Task: estimate the rigid-ion Morse (force field) result for rhombohedral ScZnAlO4 [R3m].
Answer: G_Hill 72.03 GPa, E_Hill 193.1 GPa, second-order elastic constant C11 295.1 GPa, second-order elastic constant C12 162.0 GPa, second-order elastic constant C13 151.2 GPa and second-order elastic constant C33 292.0 GPa

Task: estimate the RPBE result for tetragonal RbLiPb2Cl6 [P4/mmm] (at 3 GPa).
Answer: atomic volume 34 Å^3/atom

Q: What does optB86b-vdW give for cubic Sr2SbPO6 [Fm-3m] (remark: doubtful: it includes the strain energy of another functional's geometry)?
A: The formation energy is -2.4 eV/atom.

Q: What does PET-OMAD-S (machine-learned potential) give for monoclinic TaNb2P3 [Cc]?
A: The formation energy is -1.1 eV/atom.

Q: What does DFT (PBEsol) give for tetragonal NaBiSSe [I41md]?
A: The formation energy is -0.7 eV/atom.

Q: What does PET-OMAD-S (machine-learned potential) give for NbZr3N4 [Cmmm] (+6.75% shear strain between [001] and [100])?
A: The E_strain is 36.52 meV/atom and the shearing stress is 15.38 GPa.

Q: What does PET-OMat-S (machine-learned potential) give for CrMoN2 [P-3m1]?
A: The B0 is 269 GPa.

Task: estimate the MACE-MPA-0 (machine-learned potential) result for cubic Ag2NiSn [F-43m].
Answer: formation energy 0.0 eV/atom

Task: estimate the DFT (PBE) result for a sheet of BiSbSeTe2 (+1.5% uniaxial strain along a shortest lattice vector).
Answer: ionization potential 5.2 eV

Q: What does DFT (PBE) give for rhombohedral zinc germanium dinitride [R3m]?
A: The minimum optical phonon frequency ω_min at the Γ point (imaginary modes negative) is 125.2 cm^-1.

Task: estimate the DFT (PBE) result for Be2Cd2Se3Te [Pmm2].
Answer: minimum optical phonon frequency ω_min at the Γ point (imaginary modes negative) 42.49 cm^-1

Q: What does DFT (PBEsol) give for a sheet of SnSb2Te4 (-1.2% biaxial strain in its plane)?
A: The EA is 4.2 eV.

Task: estimate the DFT (PBE) result for a sheet of PbSnSe3 (+2.4% uniaxial strain in its plane, at right angles to a shortest lattice vector, other dimensions held).
Answer: electronic DOS in a window of about ±0.2 eV centered on the Fermi energy 0.341 states/eV per atom

Q: What does MACE-MPA-0 (machine-learned potential) give for tetragonal PbTiO2Te [P4/mmm]?
A: The formation energy is -1.3 eV/atom.

Task: estimate the DFT (PBE) result for rhombohedral NaPt2S3 [R-3m].
Answer: theoretical band-gap energy 1.1 eV

Task: estimate the DFT (PBE) result for IrCu2Al [Cmmm].
Answer: atomic volume 13 Å^3/atom

Q: What does DFT (PBEsol) give for monoclinic CdZnO2 [Cm] (-2% biaxial strain in the (001) plane) (remark: doubtful: the gap is so narrow that the bands may be crossed or inverted)?
A: The theoretical band-gap energy is 0.1 eV.

Q: What does SevenNet-l3i5 (machine-learned potential) give for rock salt zirconium mononitride (+3% biaxial strain in the (110) plane)?
A: The atomic volume is 13 Å^3/atom.
Measurements on unstrained ZrN (Fm-3m) find a volume of 11.99 Å³/atom (diffraction).

Q: What does PBEsol0 give for a sheet of Ga4SeS5?
A: The theoretical minimum vertical band gap is 3.728 eV.

Q: What does HSEsol give for trigonal Al4TeSe2S [P3m1] (+0.75% shear strain between [1-100] and [0001])?
A: The theoretical minimum vertical band gap is 2.023 eV.

Q: What does DFT (PBEsol) give for rhombohedral Sc2In2AlN5 [R3m] (-0.75% uniaxial strain along [0001])?
A: The theoretical band-gap energy is 1.0 eV.

Q: What does DFT (PBE) give for Hf2VC3 [C2/m] (-1% uniaxial strain along [010])?
A: The atomic volume is 11 Å^3/atom.

Q: What does HSE06@PBE give for beta-trisilicon tetranitride (started as P63)?
A: The theoretical minimum vertical band gap is 5.917 eV.
When Si3N4 (γ, spinel, Fd-3m) is measured, the band gap is 5.05 eV.

Q: What does PBE+U give for monoclinic Cs2Sb2Co2O7 [C2/m]?
A: The atomic volume is 21 Å^3/atom.